DFT results

Compound; Symmetry; System; Theory; Remark; Result; observed
Ni8Ge5Si3; Pm; bismuth-on-germanium substitution (site 5 of 5), 1-in-10 replacement; PBE; -; DOS within ~0.4 eV of E_F 0.352 states/eV per atom; -
InSbSe3; R3m; two-dimensional crystal, 2 monolayers; LDA; doubtful; E_vac − E_CBM 5.47 eV; -
NiAs-type MgTe; P63/mmc; (10-10) surface, 14.5 Å film; r2SCAN; -; E_vac − E_CBM 4.20 eV; -
SnZnTe2; R3m; two-dimensional crystal, 2 monolayers; HSE06@PBE; doubtful; ionisation energy 5.93 eV; -
GaBP2; R3m; (11-20) facet, 7.0 Å thick; LDA; -; E_surf 0.90 J/m2; -
Hf3Si3N8; Imm2; -; PBEsol; -; volume per atom 11.1 Å3/atom; -
w-BN; P63mc; (11-20) surface, 12.8 Å film; LDA; -; E_vac − E_CBM 3.11 eV; BN (cubic, F-43m): electron affinity = -0.3 eV
SrH4O3; Pmc21; sheet, 1 layer; revPBE+D3(BJ); -; effective mass of electrons 0.57 m0; -
tantala (Ta2O5); Cmmm; (110) facet, 3.7 Å thick; PBE; -; calculated lowest direct bandgap 2.904 eV; bulk Ta2O5 (Amm2): band gap = 4.0 eV (powder, diffuse reflectance)
InI; Cmcm; -; LDA; -; calculated energy band gap 0.95 eV; -
Mo3Al8; C2/m; neutral Mo vacancy (11-fold site), 33-atom cell, Al-rich; r2SCAN; -; formation energy E_f 1.35 eV; -
Li2AlInTe4; I-4; -; PBEsol; -; "D_calc 4.459 g/cm^3; average nearest-neighbor distance ⟨d_NN⟩ 2.672 Å; unit-cell parameter a 6.391 Å; lattice parameter c 12.15 Å; mean bond length at the In site for 4-fold coordination 2.790 Å; mean bond length at the Al site for 4-fold coordination 2.621 Å"; -
ZrSi3C4; P3m1; -; PBEsol; -; volume per atom 11.7 Å3/atom; -
Ta4WC5; Immm; -; RPBE; -; calculated energy band gap 0.00 eV; -
barium disilicide (BaSi2); P6/mmm; (11-20) facet, 12.3 Å thick; r²SCAN+SOC; -; electron work function 3.01 eV; -
Ge7C; Cm; aluminum-on-germanium substitution (site 6 of 7), doped with 7.14% aluminum; vdW-DF; -; DOS within ~0.4 eV of E_F 0.178 states/eV per atom; -
Mg2Zn5O7; R3m; -; HSE06+D3(BJ); -; "calculated largest energy gap near the Fermi level 2.746 eV; calculated occupied-unoccupied gap 2.746 eV"; -
tantalum hemicarbide (Ta2C); P-31m; -; PET-MAD-S 1.6 (machine-learned potential); -; ΔH_f -0.69 eV per atom; Ta2C (P-3m1): formation enthalpy = -210 kJ/mol (298.15 K)
GeCrTe3; -; aluminum-on-germanium substitution in a sheet, 1-in-6 replacement; PBEsol; -; electron work function 4.89 eV; -
zirconium dioxide (ZrO2); C2/m; (100) facet, 19.0 Å thick; r2SCAN; -; E_vac − E_CBM 2.48 eV; ZrO2 (phase not stated): electron affinity = 2.5 eV
rutile tin dioxide; -; neutral vacancy on the oxygen sublattice, 24-atom supercell, Sn-rich conditions; PBE; -; formation energy E_f 1.41 eV; -
Zn2SSe; R3m; neutral Zn vacancy (next to 1 S and 3 Se), 28-atom cell, from the pure elements; PET-OMat-S (machine-learned potential); -; formation energy E_f 3.27 eV; -
beta-LiAg; Pm-3m; -; PBE; -; volume per atom 16.0 Å3/atom; volume = 15.90 Å³/atom (diffraction)
anti-NiAs-type niobium nitride; -; (10-10) facet, 7.8 Å thick; PBE; -; E_surf 2.15 J/m2; -